Computed values

SiCN2 (Pmn21), +1% biaxial strain in the (001) plane by DFT (r2SCAN) => total (electronic + ionic) dielectric constant 7.9
Ru3AuAl4 (Pmmm, no. 47) by TM => near-Fermi-level density of states (DOS, window half-width ≈ 0.2 eV) 0.215 states/eV per atom
Ba2ScBiO6 (R-3, no. 148), -2% (0001) biaxial strain by DFT (PBEsol) => mean atomic volume 14.2 Å3/atom
In2GaAuO6 (P-1, no. 2) by MACE-MPA-0 (machine-learned potential) => bulk modulus B_0 142 GPa
ordered In0.5Ga0.5N (P3m1, no. 156), uniaxially strained by -3% along [0001], zero transverse strain by DFT (PBEsol) => E_strained − E_unstrained 12.64 meV atom⁻¹, stress along the uniaxial loading direction (positive for tension) -9.573 GPa
tetragonal LaVO4 (I41/amd) by PBEsol0 => calculated energy band gap 5.29 eV [measured: LaVO4 (monoclinic monazite, P21/c): band gap = 3.4 eV (powder, 300 K, diffuse reflectance)]
TaV2C3 (P4/nmm), on the lattice of TaNb2C3 by DFT (PBEsol) => mean nearest-neighbour distance 2.107 Å, average of the 6 shortest interatomic distances from the V site 2.198 Å
Rb2SeCl4Br2 (I4/mmm, no. 139) by DFT (r2SCAN) => mean atomic volume 30.2 Å3/atom
Ni2AgCuIn2 (P3m1, no. 156) by hybrid DFT (HSE06) => mean atomic volume 15.2 Å3/atom
Ca2MgO3 (P-3m1, no. 164) by hybrid DFT (HSE06) => density 3.444 g/cm3, mean nearest-neighbour distance 2.284 Å, length of lattice vector a 3.258 Å, unit-cell parameter c 7.996 Å, average of the 6 shortest interatomic distances from the Mg site 2.217 Å
Pb3SeTe2 (Immm, no. 71), +2% (001) biaxial strain by hybrid DFT (HSE06) => maximum distance from Se to its first-shell neighbors 3.274 Å, perpendicular strain ε_⊥ along the (001) normal -1.338 %
Mg2Ga (P4/nmm, no. 129), same cell size and shape as Mg2Si by HSE12s => near-Fermi-level density of states (DOS, window half-width ≈ 0.2 eV) 0.350 states/eV per atom
SbN2Se2 (C2/m, no. 12) by HSE12s => near-Fermi-level density of states (DOS, window half-width ≈ 0.4 eV) 0.294 states/eV per atom
ordered Ta0.5Nb0.5Al3 (P4/mmm, no. 123) by DFT (r2SCAN) => density 5.444 g/cm3, mean nearest-neighbour distance 2.742 Å, length of lattice vector a 4.918 Å, unit-cell parameter c 5.496 Å, average of the 8 shortest interatomic distances from the Al site 2.799 Å
Pb3SnSe4 (R-3m, no. 166), -1% (0001) biaxial strain by GFN1-xTB (tight binding) (remark: without LO-TO splitting) => highest Γ-point phonon frequency 204 cm⁻¹
Sn4SSeTe2 (R3m, no. 160), +3.6% (11-20) biaxial strain by hybrid DFT (HSE06) (remark: doubtful: the cells may differ in a second way, such as a distortion that only some of them made, so their differences needn't come from the stated change) => calculated energy band gap 0.29 eV
BNbO4 (F-43m, no. 216) by RPA@r2SCAN => E_form -2.53 eV per atom
lucabindiite (KAs4O6Cl) by DFT (PBEsol) => lowest zone-centre optic mode frequency (negative when imaginary) 11.61 cm⁻¹
Sr2Cr3As2O2 (I-4m2, no. 119), -3% biaxial strain parallel to (001), zero out-of-plane strain by DFT (PBEsol) => net spin moment 0.37 Bohr magnetons per atom
Sc2PdAl6 (P-3m1, no. 164) by PET-MAD-S 1.6 (machine-learned potential) => elastic stiffness constant C44 33.85 GPa, Poisson's ratio from the Hill-averaged bulk and shear moduli 0.285, polycrystalline longitudinal elastic wave velocity v_l 6.181 km s⁻¹, transverse sound velocity v_t of the polycrystalline aggregate 3.391 km s⁻¹, Debye temperature from elastic wave velocities 433.9 K
CrGeN2 (P63/mmc, no. 194) by hybrid DFT (HSE06) (remark: without LO-TO splitting) => highest Γ-point phonon frequency 803 cm⁻¹
Ti2Mo2C3 (C2/m, no. 12), +2.25% (001) biaxial strain by DFT (PBEsol) => lowest zone-centre optic mode frequency (negative when imaginary) 178.4 cm⁻¹
CaCdHgF6 (Imm2) by DFT (r2SCAN) => total (electronic + ionic) dielectric constant 8.5
Mg2Sc2Cu (I4/mmm), -1.5% uniaxial strain along [100] by hybrid DFT (HSE06) => near-Fermi-level density of states (DOS, window half-width ≈ 0.2 eV) 0.415 states/eV per atom
HgZn4S4Se (R3m, no. 160) by hybrid DFT (HSE06) => calculated energy band gap 1.14 eV
Rb2NaZnF6 (I4/mmm, no. 139), same cell size and shape as K2NaZnF6 by DFT (r2SCAN) (remark: without LO-TO splitting) => highest Γ-point phonon frequency 485 cm⁻¹
ScAlO3 (R32, no. 155) by MS1 (remark: doubtful) => m_h* (harmonic average over directions) 1.764 m0
LaLuY2O6 (Pm, no. 6), uniaxially strained by +1% along [100], zero transverse strain by DFT (r2SCAN) => mean nearest-neighbour distance 2.263 Å, minimum first-shell distance around Y 2.175 Å, maximum distance from Y to its first-shell neighbors 2.563 Å
AgRh2Si (P4/mmm, no. 123) by DFT (PBEsol) => Debye temperature from elastic wave velocities 383.6 K
HgZnSeS (Cc, no. 9), -1.2% strain applied along the [010] axis by DFT (PBEsol) (remark: without LO-TO splitting) => highest Γ-point phonon frequency 309 cm⁻¹
In4Al2P3Sb3 (P3m1, no. 156), uniaxially strained by +1.6% along [11-20], zero transverse strain by r2SCAN+D3(BJ) => E_strained − E_unstrained 2.121 meV atom⁻¹, stress along the uniaxial loading direction (positive for tension) 1.576 GPa
Ba4Zn2SbAsBi2 (Cm, no. 8), same cell size and shape as Sr4Zn2SbAsBi2 by DFT (r2SCAN) => mean nearest-neighbour distance 2.858 Å, first-shell ⟨d⟩ at the Ba site 3.581 Å